Calculated properties

According to LDA, Ti₃Br₂Cl₄ (space group P3m1) has a computed smallest direct gap of 0.645 eV. According to HSE06, scheelite-type lutetium orthovanadate (space group I4₁/a) has a computed smallest direct gap of 4.133 eV. In the lab, LuVO4 (I41/amd) shows a band gap of 3.87 eV (luminescence excitation spectra). At the r2SCAN+D3(BJ) level, C9H11NO3 (space group P1) shows a computed smallest direct gap of 3.836 eV. At the LDA level, YAl3O6 (space group R-3) shows a computed smallest direct gap of 4.978 eV. According to GW (G0W0@r2SCAN), C₄H₁₀F₄GeS₂ (space group P2₁/c) (at 4.5 GPa) has a computed smallest direct gap of 7.554 eV. According to HSE06+D3(BJ), SnPt₄S₄Se₆ (space group P3m1) has a computed smallest direct gap of 1.164 eV. At the HSE06+D3 level, hexagonal ZIS (space group P3̄m1) shows a computed smallest direct gap of 1.161 eV and a hole mass (harmonic mean over directions) of 2.749 m_e. Experiment gives ZnIn2S4 (hexagonal, P63mc) a band gap of 2.5 eV (powder, 300 K, UV-Vis diffuse reflectance). At the rSCAN level, InGaWO₆ (space group P3̄1c) shows a computed smallest direct gap of 3.167 eV. According to r2SCAN, Ba₂AlSnAs (space group P2₁/m) has a computed smallest direct gap of 0.537 eV. At the r2SCAN+D3(BJ) level, C₂₂H₃₂Te₄ (space group P1̄) shows a computed smallest direct gap of 0.859 eV. According to TPSSh, Pb₃CdSnTe₅ (space group R3m) (+1.6% biaxial strain parallel to (0001)) has a computed smallest direct gap of 1.013 eV. At the HSE06 level, NaLi₅S₆ (space group R32) shows a computed smallest direct gap of 1.914 eV.